Calculated properties

crystal	symmetry	system	method	remark	result	measured
Mn6Fe7	I4/mmm	-	r²SCAN	-	computed energy band gap 0.00 eV	-
AgMgZr (001)	P4/nmm	-	r²SCAN	on (001), nearest to Mg	dissociation barrier of adsorbed H₂O (r2SCAN) 0.44 eV; ETS(H₂O dissociation, r²SCAN) -0.183 eV	-
CoGeSc	Pnma	-	r²SCAN	-	charge-current spin polarization Pj (majority spin positive) 0.00 %; ωp,min over all directions 1.39 eV; maximum plasma frequency over all directions 1.55 eV; product of bulk resistivity and electron mean free path 52.6 10⁻¹⁶ Ω m²; resistivity–mean free path product along the most favorable axis 46.4 10⁻¹⁶ Ω m²; ρ × λ (worst-case axis) 60.3 10⁻¹⁶ Ω m²	-
Br₁₂Ca₇Te	R3̄	-	r2SCAN+rVV10	-	net spin moment 0.00 μB/atom	-
Al₉Co₂Na (112̄0)	P6/mmm	no spin	r²SCAN	-	WF 4.05 eV	-
O₄Rb₂U	I4/mmm	-	r²SCAN	-	formation energy from the elements -2.84 eV/atom	formation enthalpy = -1922.7 kJ/mol, or -2.8468 eV/atom (298.15 K, solution calorimetry)
Zn2TeS	I-42d	(102) surface	r2SCAN+rVV10	-	ionisation energy 5.77 eV	-
MnNbO₄	P1̄	-	r²SCAN	-	G 77 GPa; Young's modulus 199 GPa	-
O₂₄Ti₇Zr₅	Pc	-	HSE	-	computed energy band gap 4.84 eV	-
Sc5Ru6Sn	Cmmm	species: O2	r²SCAN	-	exothermicity of the O₂ uptake reaction 11.54 eV per molecule; first-step O₂ uptake by mass 3.8 %	-
Co₂Lu₃Si₃	Cmcm	-	r²SCAN	-	volume 16.9 Å^3/atom	-
TbBiO2Cl2	P4mm	(102) surface	r2SCAN+rVV10	-	specific surface energy 0.84 J/m^2	-
S₃Sr₂Zn (111)	Pnma	-	r²SCAN	-	specific surface energy 0.65 J/m^2	-
NdPd₃S₄ (211)	Pm3̄n	-	r²SCAN	-	r²SCAN ΔE_ads(O) 0.74 eV; CO adsorption energy (r2SCAN) -1.47 eV; r²SCAN adsorption energy difference ΔE_O − ΔE_CO 2.206 eV	-
Cu₃Ir	Pm3̄m	-	r²SCAN	-	weighted surface energy of the Wulff shape 1.967 J/m^2; percentage area of the main crystallographic form in the equilibrium habit 59 %; equilibrium morphology flatness 1; degree of elongation of the equilibrium particle shape 1; sphericity of the Wulff shape 0.94; formation energy ΔEf for a 5 nm crystallite 0.300 eV/atom	-
Cr3Si-type AlMo₃	-	-	r²SCAN	-	formation energy from the elements -0.26 eV/atom	-
BaSi₂	P6/mmm	-	r²SCAN	-	net spin moment 0.00 μB/atom	-
ilmenite NiO₃Ti	R3̄	-	r2SCAN+U	-	maximum local moment m_max 1.69 Bohr magnetons; magnetization 0.00 T; FM stabilisation energy against the most favourable competing order -2 meV per magnetic atom	ordered moment = 2.25 μB (ilmenite, for Ni), saturation moment per atom = 0.446 μB (in a saturating field, 1.5 K, pulsed-field magnetisation)
Co₂ZnZr₂ (001)	Immm	-	r²SCAN	-	specific surface energy 2.07 J/m^2	-
Al₇N₈Y	Cm	-	r²SCAN	-	volume 11.3 Å^3/atom	-
AsCdP	I2₁2₁2₁	-	r2SCAN+rVV10	-	degree of elongation of the equilibrium particle shape 1.059; equilibrium morphology flatness 1.05; percentage area of the main crystallographic form in the equilibrium habit 51 %; weighted surface energy of the Wulff shape 0.73 J/m^2; formation energy ΔEf for a 5 nm crystallite 0.008 eV/atom; sphericity of the Wulff shape 0.93	-
Au₆CuZn₂ (301)	P4₂/mnm	-	r²SCAN	-	WF 4.99 eV	-
BiCo2O6	P-31m	-	r2SCAN+rVV10	-	theoretical density 7.54 g/cc; energy above the convex hull of competing phases 5 meV per atom; cohesive energy 4.46 eV/atom; electronic density of states at the Fermi level N(EF) 0.56 per eV per atom	-
Co	Fm3̄m	no spin	r2SCAN+rVV10	-	theoretical density 9.94 g/cc; cohesive energy 4.51 eV/atom; electronic density of states at the Fermi level N(EF) 1.831 per eV per atom	Co (fcc, Fm-3m): density = 8.8 g/cm³ (298 K), cohesive energy = 440 kJ/mol (heat of atomization at 298 K)